We ran BEEF-vdW on Ca2Cu3Ga (Cm) and found that its mean atomic volume is 20.1 Å^3/atom. When ReB2 (R-3m) (+1.6% biaxial strain in the (10-10) plane) is calculated with HSE06 hybrid DFT, the mean atomic volume is 9.0 Å^3/atom. Experiment gives unstrained ReB2 (P63/mmc) a volume of 9.08 Å³/atom (diffraction). When rock-salt zinc(II) sulfide (Fm-3m) is calculated with DFT-LDA, the mean atomic volume is 15.3 Å^3/atom. Experiment gives ZnS (8-layer polytype, P63mc) a volume of 19.71 Å³/atom (diffraction). When TaMnIrAl (F-43m) (uniaxially strained by +0.75% along [111]) is calculated with HSE06 hybrid DFT, the mean atomic volume is 14.0 Å^3/atom. We ran r2SCAN meta-GGA on MgGa3O (Pm-3m) and found that its mean atomic volume is 17.4 Å^3/atom. We ran PET-OMat-S (machine-learned potential) on Ti2Ta2C3 (C2/m) and found that its mean atomic volume is 12.2 Å^3/atom. We ran HSE06 hybrid DFT on RuCoGa2 (C2/m) and found that its mean atomic volume is 12.6 Å^3/atom. We ran r2SCAN meta-GGA on BaAgCl6 (R-3m) and found that its mean atomic volume is 26.2 Å^3/atom. When Sn3TeSe5 (R3) (-1.5% biaxial strain in the (0001) plane) is calculated with r2SCAN+rVV10+SOC, the mean atomic volume is 27.0 Å^3/atom. When K2PdS2 (Cmc2_1) is calculated with HSEsol, the mean atomic volume is 24.2 Å^3/atom. We ran r2SCAN+D3(BJ)-ATM on CuAlTe2 (copper aluminum telluride) (I-42d) and found that its mean atomic volume is 27.0 Å^3/atom. We ran HSE06 hybrid DFT on Ba4As5P7 (P1) and found that its mean atomic volume is 26.9 Å^3/atom. We ran r2SCAN meta-GGA on K2TlAsBr6 (R3) and found that its mean atomic volume is 36.3 Å^3/atom. When Sr2LaRuO6 (P-1) is calculated with HSE06 hybrid DFT (remark: not the ground state), the mean atomic volume is 14.6 Å^3/atom. When Sr2Ag2AsPO8 (Amm2) (uniaxially strained by +2% along [010]) is calculated with PET-MAD-S 1.6 (machine-learned potential), the mean atomic volume is 14.8 Å^3/atom. When CsNaCdTe2 (I-4m2) is calculated with DFT (PBEsol), the mean atomic volume is 35.0 Å^3/atom. When MgCd2SeSTe (Cm) (under biaxial strain of +3% in the (001) plane) is calculated with DFT (PBEsol), the mean atomic volume is 28.8 Å^3/atom. When Sn2GeSTe2 (P3m1) (at 2 GPa) is calculated with DFT (PBEsol), the mean atomic volume is 25.8 Å^3/atom. We ran B1WC on Zn2GeO4 (zinc germanate) (I-42m) and found that its mean atomic volume is 13.0 Å^3/atom. Experimentally, Zn2GeO4 (R-3) has a volume of 13.41 Å³/atom (diffraction). When zinc-blende GaAs (F-43m) (+1.2% uniaxial strain along [111]) is calculated with Tersoff (force field), the mean atomic volume is 22.7 Å^3/atom. Measurements on unstrained GaAs (F-43m) find a volume of 22.59 Å³/atom (diffraction). When AgSnGaF6 (P3) is calculated with r2SCAN+rVV10, the mean atomic volume is 13.1 Å^3/atom. We ran optPBE-vdW on ordered Cd0.5Mg0.5S0.75Se0.25 (Pmm2) and found that its mean atomic volume is 25.5 Å^3/atom. When BaZnO2 (barium zincate) (P3_121) is calculated with rigid-ion Morse (force field), the mean atomic volume is 17.1 Å^3/atom. Experiment gives BaZnO2 (P3121) a volume of 16.84 Å³/atom (diffraction). We ran r2SCAN meta-GGA on La2Cr2O3Te2 (I4/mmm) (remark: not the ground state) and found that its mean atomic volume is 19.7 Å^3/atom. When ordered RbBr0.5I0.5 (R-3m) is calculated with PET-OMAD-S (machine-learned potential), the mean atomic volume is 44.1 Å^3/atom. We ran DFT (PBEsol) on ZnMg2 (I4/mcm) and found that its mean atomic volume is 19.3 Å^3/atom. When GeSi2 (P-3m1) (at 1 GPa) is calculated with vdW-DF3-opt2, the mean atomic volume is 20.8 Å^3/atom. We ran r2SCAN meta-GGA on BaHfRuAs2 (I-4m2) and found that its mean atomic volume is 23.2 Å^3/atom. We ran MACE-MPA-0 (machine-learned potential) on InAl3P3As (Pmm2) and found that its mean atomic volume is 22.7 Å^3/atom. When ordered Ba0.5Ca0.5InN (Imma) is calculated with HSE06 hybrid DFT, the mean atomic volume is 21.3 Å^3/atom. When Ni3Sb (I4/mmm) is calculated with r2SCAN+rVV10, the mean atomic volume is 12.4 Å^3/atom. In the lab, Ni3Sb (Pmmn) shows a volume of 13.02 Å³/atom (diffraction). When SrBi2HfO6 (R3) (at 4 GPa) is calculated with r2SCAN+D3(BJ), the mean atomic volume is 14.8 Å^3/atom.